Simulation summary

K2TiS3 (C2/c) by hybrid DFT (HSE06) => calculated minimum direct energy gap 2.18 eV
α-SrAl2O4 by DFT (r2SCAN) => calculated minimum direct energy gap 5.00 eV; vs expt.: optical gap 6.5 eV (onset of fundamental absorption in VUV spectra)
Ag2BeSnTe4 (I-42m) by hybrid DFT (HSE06) => calculated minimum direct energy gap 0.31 eV
SnI2Br2 (C2/c) by hybrid DFT (HSE06) => calculated minimum direct energy gap 3.04 eV, calculated electronic band gap E_g with SOC included 2.79 eV
Gd3InO6 (R-3) by hybrid DFT (HSE06) => calculated minimum direct energy gap 5.21 eV, calculated electronic band gap E_g with SOC included 4.97 eV
Ba3P2S8 (P-3m1) by hybrid DFT (HSE06) => calculated minimum direct energy gap 3.06 eV
SiTeS (P21/c) by hybrid DFT (HSE06) => calculated minimum direct energy gap 2.89 eV, calculated electronic band gap E_g with SOC included 2.76 eV
Sr3RuO6 (R-3) by r²SCAN+U => calculated minimum direct energy gap 0.31 eV
orthorhombic ZnSiN2 by hybrid DFT (HSE06) => calculated minimum direct energy gap 5.17 eV
CuCd2GaTe4 (I-42m) by hybrid DFT (HSE06) => calculated minimum direct energy gap 1.29 eV
CdGa4As4S (R3m) by HSE06+D3 => calculated minimum direct energy gap 1.47 eV, theoretical density 5.34 g/cm³, energy relative to competing phases 10 meV/atom
Sb2(SO3)2(SO4) (C2/c) by hybrid DFT (HSE06) => calculated minimum direct energy gap 5.12 eV, theoretical density 3.39 g/cm³, energy relative to competing phases 61 meV/atom
Li6ZnO4 (P42/nmc) by hybrid DFT (HSE06) => calculated minimum direct energy gap 5.46 eV
NiAsO3 (P1) by r²SCAN+U => calculated minimum direct energy gap 3.33 eV, calculated electronic band gap E_g with SOC included 3.14 eV
Ca2Fe7O11 (C2/m) by r²SCANh => calculated minimum direct energy gap 1.06 eV, theoretical density 5.15 g/cm³, energy relative to competing phases 22 meV/atom
wurtz-kesterite Li2ZnSnS4 by hybrid DFT (HSE06) => calculated minimum direct energy gap 3.37 eV, calculated electronic band gap E_g with SOC included 3.35 eV; vs expt.: band gap 2.87 eV (powder, diffuse reflectance)